| Crystal | Symmetry | System | Functional | Remark | Result | observed |
|---|---|---|---|---|---|---|
| AgTlGe2O6 | R-3 | - | PW91 | - | calculated band gap 0.49 eV | - |
| 10H-zinc monosulfide | - | pressure: 3 GPa | PBE | - | change in volume -3.881 % | - |
| hexagonal close-packed aluminium | - | - | SCAN | - | volume 16.4 Å³/atom | Al (Fm-3m): volume = 16.60 Å³/atom (diffraction) |
| Li3Te4TaO12 | P1 | - | r²SCAN | - | mean electron effective mass 1.43 m_e | - |
| CsTlPb2F6 | R3 | - | SevenNet-0 (machine-learned potential) | - | lowest optical phonon at the zone centre (negative if imaginary) 35.89 cm⁻¹ | - |
| TiRuO3 | R3c | - | LDA | doubtful: the gap is so narrow that the bands may be inverted | mean electron effective mass 0.71 m_e | - |
| SnReSe4 | P2/m | - | r²SCAN | - | net magnetic moment 0.23 μB/atom | - |
| α-disodium disulfide | - | - | PBE | - | shear modulus (Hill average) 12.82 GPa; Young's modulus (Hill average) 33.19 GPa; elastic constant C11 50.28 GPa; elastic constant C12 19.64 GPa; elastic constant C13 10.62 GPa | - |
| ScVNb2O8 | C222 | - | MS2 | - | net magnetic moment 0.16 μB/atom | - |
| Pt2Si | I4/mmm | +3.6% uniaxial strain along [100] | PBE | - | volume 15.9 Å³/atom | unstrained Pt2Si (I4/mmm): volume = 15.49 Å³/atom (diffraction) |
| CSi3O8 | Cmmm | - | HSE06@PBE | - | calculated smallest direct gap 4.005 eV | - |
| MgCd2HgTe4 | Amm2 | - | PET-MAD-S 1.6 (machine-learned potential) | - | shear modulus (Hill average) 10.49 GPa; Young's modulus (Hill average) 28.79 GPa | - |